Task: estimate the TPSS result for W$_{\mathrm{Zr}}$ in HfZrCN (R3m, no. 160) (on 1 of 7 sublattice sites).
Answer: N(E) within ~0.4 eV of E$_F$ 0.235 states/eV per atom

Q: What does GGA-PBEsol give for IrCoNi$_2$Si$_4$ (Pm, no. 6)?
A: The atomic volume is 12.4 A^3/atom.

Task: estimate the r2SCAN+SOC result for the (001) surface of PdSn (Pnma) (12.6 Å film).
Answer: calculated band gap E$_g$ 0.00 eV
Experimentally, bulk PdSn (B31, Pnma) has a band gap of 0 eV (a metal, no gap).

Task: estimate the r²SCAN result for neutral V$_{\mathrm{Na}}$ (11-fold site) in hexagonal Na$_3$Bi (P6$_3$/mmc, no. 194) (24-atom host supercell) (remark: doubtful: the moment doesn't fit the electron count, so bands are partly filled on this k-mesh).
Answer: total spin magnetic moment of the cell 0.511 μB and maximum atom-resolved spin moment 0.043 μB

Task: estimate the revPBE result for a neutral H interstitial in Al2O3 (R-3) (40-atom cell, O-rich) (remark: doubtful: it includes the strain energy of another functional's geometry).
Answer: E$_f$ 5.02 eV

Task: estimate the WC result for a sheet of In$_2$TeS (remark: doubtful: it includes the strain energy of another functional's geometry).
Answer: ΔE$_{mix}$ vs. isostructural 2D InTe and 2D InS 18.05 meV per atom

Task: estimate the PBE+D3(BJ) result for a sheet of CuSnO2 (P4mm) (1 layer) (remark: doubtful).
Answer: WF 5.17 eV

Q: What does GGA-PBE give for NiAs-type CrTe?
A: The N(E) within ~0.4 eV of E$_F$ is 0.583 states/eV per atom, the spin polarisation of the electronic states near the Fermi level is 48.03 % and the maximum atom-resolved spin moment is 3.361 μB.
Experiment gives CrTe (P63/mmc) an ordered moment of 2.45 μB (NiAs type, for Cr).

Q: What does GGA-PBEsol give for a (001) film of Nb (ca. 10 Å thick, outermost niobium exchanged for silver)?
A: The N(E) within ~0.2 eV of E$_F$ is 1.035 states/eV per atom.

Task: estimate the GGA-PBEsol result for Fe substituting for Al (next to 6 Al and 6 Ti) in TiAl2 (I41/amd) (1 in 16).
Answer: N(E) within ~0.4 eV of E$_F$ 0.515 states/eV per atom

Q: What does HSE06@PBE give for a sheet of Sn2Ge6S3Se5 (Pm) (2 layers)?
A: The calculated lowest direct bandgap is 1.427 eV.

Task: estimate the GGA-PBE result for VTa$_2$NbO$_8$ (Cmm2, no. 35).
Answer: N(E) within ~0.4 eV of E$_F$ 0.396 states/eV per atom, spin polarisation of the electronic states near the Fermi level 33.70 % and maximum atom-resolved spin moment 2.133 μB

Q: What does r²SCAN give for the (10$\bar{1}$0) surface plane of MgZnO$_2$ (R$\bar{3}$m, no. 166) (5.2 Å thick layer)?
A: The electron affinity χ is 3.02 eV.

Task: estimate the PET-OMat-S (machine-learned potential) result for Ta2NbC3 (Fmmm).
Answer: atomic volume 11.3 A^3/atom

Q: What does GGA-PBE give for the (0001) surface plane of ZrTi$_3$ (P6$_3$/mmc, no. 194) (4.7 Å thick layer)?
A: The N(E) within ~0.2 eV of E$_F$ is 1.611 states/eV per atom.

Task: estimate the r²SCAN result for CdPb$_2$Hg$_3$S$_3$Se$_3$ (P31m, no. 157).
Answer: calculated band gap E$_g$ 0.00 eV

Task: estimate the DFT-LDA result for Pb$_{\mathrm{Sc}}$ (site 1 of 2) in InGa$_5$Sc$_2$N$_8$ (P$\bar{4}$2m, no. 111) (on 1 of 4 sublattice sites).
Answer: calculated maximum gap around the Fermi energy 1.483 eV and calculated energy separation between the highest filled and lowest empty states 0.000 eV

Q: What does revPBE+D3 give for a sheet of Al$_3$GaTe$_2$SeS (remark: doubtful: it includes the strain energy of another functional's geometry)?
A: The formation energy from the elements is -0.46 eV per atom.

Task: estimate the r²SCAN result for ThPd$_2$H$_2$ (P6/mmm, no. 191).
Answer: formation energy from the elements -0.56 eV per atom

Q: What does DFT-LDA give for ZrTiGe2O8 (Immm)?
A: The calculated band gap E$_g$ is 1.34 eV.

Q: What does MACE-MPA-0 (machine-learned potential) give for GeO$_2$ (P1, no. 1)?
A: The atomic volume is 20.2 A^3/atom.
In experiments on GeO2 (P42/mnm), the volume is 9.22 Å³/atom (diffraction).

Q: What does rev-vdW-DF2 give for Zn substituting for Sb (site 2 of 2) in GeBi2Sb2Te7 (P3m1) (1 in 6)?
A: The cell parameter a is 4.320 Å, the cell length c is 23.80 Å, the average distance from the dopant site to its 6 nearest neighbors is 3.140 Å and the change in average atomic volume is -0.825 %.

Q: What does GGA-PBE give for Ga_Al (q = 0) (site 2 of 2) in Al2GaInN4 (P222_1) (32-atom cell)?
A: The average displacement of first-nearest-neighbor atoms away from the defect site is 0.054 Å and the maximum host-atom displacement is 0.055 Å.

Q: What does rSCAN give for Al5P3As2 (R3m)?
A: The calculated band gap E$_g$ is 1.70 eV.